First-principles data

Calculations on In2Ga3Al3N8 [Pm] with DFT-LDA yield a calculated electronic band gap of 1.2 eV. Calculations on body-centered cubic metallic lithium (starting from the I-43d structure) with r²SCAN yield an average volume per atom of 21 Å3/atom. Experimentally, it has a volume of 21.61 Å³/atom (293 K, diffraction). With GGA-PBEsol, we obtain for Al4Hf3C6 [R-3m] ((0001) plane strained biaxially by -1.5%) a unit-cell parameter a of 3.252 Å, a unit cell dimension c of 48.98 Å, a density of 7.947 g/cc, a mean nearest-neighbour (NN) spacing of 2.090 Å, a shortest Al–neighbor distance in the first coordination shell of 1.908 Å and a longest center-to-vertex distance in the Al coordination polyhedron of 2.202 Å. Calculations on Ca4BiNbS8 [C2/m] with PET-MAD-S 1.6 (machine-learned potential) yield an average volume per atom of 25 Å3/atom. Calculations on NaNbWO6 [R3] with GGA-PBEsol yield a calculated lowest direct band-gap energy E_dir of 2.199 eV. Calculations on ordered Mg0.25Zn0.75O [Pmm2] ((001) plane strained biaxially by -2%) with PET-OMat-S (machine-learned potential) yield an average volume per atom of 12 Å3/atom. With GW (G0W0 from LDA), we obtain for cubic strontium titanium oxide (ε = +2.4% along [110], all other strain components zero) a calculated lowest direct band-gap energy E_dir of 3.598 eV. In the lab, unstrained SrTiO3 (cubic perovskite, Pm-3m) shows a smallest direct gap of 3.75 eV (Γ-Γ). Calculations on Pt3In [Pm-3m] (on the lattice of Cd3In) with GGA-PBE yield a DOS within ~0.2 eV of EF of 1.270 states/eV per atom, a ⟨vF⟩ of 2.380 10⁵ m/s, a c11 of 5.55 GPa, a c12 of -9.26 GPa and a c44 of -7.56 GPa. Calculations on ordered AlP0.2As0.8 [R3m] with GGA-PBE yield a calculated electronic band gap of 1.4 eV. With AM05, we obtain for SrLa [Pm-3m] an E_f of 0.2 eV per atom. With rev-vdW-DF2, we obtain for Mo3VS2Te6 [Pmm2] (ε_biax = +3% in the (010) plane, all other strains zero) (remark: doubtful) an energy difference ΔE with respect to the unstrained lattice of 19.75 meV per atom. Calculations on PdNi3F8 [R-3] with r²SCAN yield a net magnetization of 0.3 Bohr magnetons per atom. With GFN1-xTB (tight binding), we obtain for ZrS2 [P42/nmc] an average volume per atom of 21 Å3/atom. Calculations on GdLaP10 [P2_1/m] with PBE+U yield a unit-cell parameter a of 5.457 Å, a b-axis length of 9.589 Å, a unit cell dimension c of 10.14 Å and a lattice angle β of the conventional cell of 102.2 °. Calculations on vacancy-ordered double perovskite cesium hexaiodotellurate (+1.2% [110]/[001] shear strain) with GGA-PBEsol yield an energy difference ΔE with respect to the unstrained lattice of 0.148 meV per atom and a shearing stress of 0.092 GPa. With GGA-PBE, we obtain for tungsten mononitride (WN) [P6_3/mmc] (+1.5% uniaxial deformation along [1-100]) a unit-cell parameter a of 2.884 Å, a unit cell dimension c of 11.56 Å, a density of 15.94 g/cc, a mean nearest-neighbour (NN) spacing of 2.177 Å, a shortest W–neighbor distance in the first coordination shell of 2.157 Å and a longest center-to-vertex distance in the W coordination polyhedron of 2.240 Å. Experimentally, unstrained WN (hexagonal, P-6m2) has a density of 15940 kg/m³. With PET-MAD-S 1.6 (machine-learned potential), we obtain for Nb4CN3 [P3m1] a K0 of 211 GPa. With GGA-PBEsol, we obtain for TaTiV2O8 [Cm] ((001) plane strained biaxially by -2%) a net magnetization of 0.2 Bohr magnetons per atom. Calculations on ScZr2C3 [I4/mmm] ((110) plane strained biaxially by +4.5%) with BLYP yield an average volume per atom of 14 Å3/atom. With rigid-ion Morse (force field), we obtain for Ba2SrZr3O9 [Cmmm] a Voigt–Reuss–Hill shear modulus of 102.5 GPa, a modulus of elasticity (Hill average) of 258.7 GPa, a Poisson's ratio (Voigt–Reuss–Hill average) of 0.261, a polycrystalline longitudinal sound velocity of 7.337 km s⁻¹, a vt (polycrystal) of 4.170 km s⁻¹ and a Debye temperature from elastic constants of 564.1 K. With GGA-PBE, we obtain for Ba2Ni5Ga4 [Cmce] a net magnetization of 0.0 Bohr magnetons per atom. With GGA-PBEsol, we obtain for Hf2N2O [I4/mmm] a Voigt–Reuss–Hill shear modulus of 43.69 GPa, a modulus of elasticity (Hill average) of 120.8 GPa, a Poisson's ratio (Voigt–Reuss–Hill average) of 0.382, a polycrystalline longitudinal sound velocity of 5.405 km s⁻¹, a vt (polycrystal) of 2.362 km s⁻¹ and a Debye temperature from elastic constants of 308.8 K. With GGA-PBEsol, we obtain for AgRu3 [Pm-3m] (on the lattice of Ru3Rh) a net magnetization of 0.3 Bohr magnetons per atom. Calculations on Hf4CN3 [I4/mmm] with r²SCAN yield a unit-cell parameter a of 4.537 Å, a unit cell dimension c of 9.112 Å, a density of 13.60 g/cc, a mean nearest-neighbour (NN) spacing of 2.253 Å, a shortest Hf–neighbor distance in the first coordination shell of 2.227 Å and a longest center-to-vertex distance in the Hf coordination polyhedron of 2.329 Å. With GGA-PBEsol, we obtain for 2H-aluminum nitride (-0.5% uniaxial deformation along [1-100]) an energy difference ΔE with respect to the unstrained lattice of 0.270 meV per atom and a uniaxial stress σ (positive in tension) of -1.586 GPa. Calculations on tungsten phosphide (WP) [I4_1md] with PET-OMAD-S (machine-learned potential) yield a K0 of 247 GPa. Calculations on ordered In0.8Al0.2P0.6As0.4 [R3m] with PET-OMat-S (machine-learned potential) (remark: without LO-TO splitting) yield a maximum zone-center phonon frequency (no LO-TO splitting) of 361 cm^-1. With HSE, we obtain for ordered CuIn0.5Ga0.5O2 [P-3m1] ((0001) plane strained biaxially by -2.4%) a calculated electronic band gap of 1.7 eV. With PBE0, we obtain for SnSi2GeO8 [C2] a calculated electronic band gap of 6.1 eV. With PW91, we obtain for Pb2Si3C5 [P3m1] (on the lattice of Sn2Si3C5) a calculated electronic band gap of 0.5 eV. Calculations on GaBNP [R3m] with PBE+D3(BJ) yield an E_f of -0.5 eV per atom. With MACE-MPA-0 (machine-learned potential), we obtain for Rh2O3(II)-type indium sesquioxide ((001) plane strained biaxially by +0.5%) an energy difference ΔE with respect to the unstrained lattice of 0.530 meV per atom and a mean biaxial stress (tension positive) of 1.319 GPa.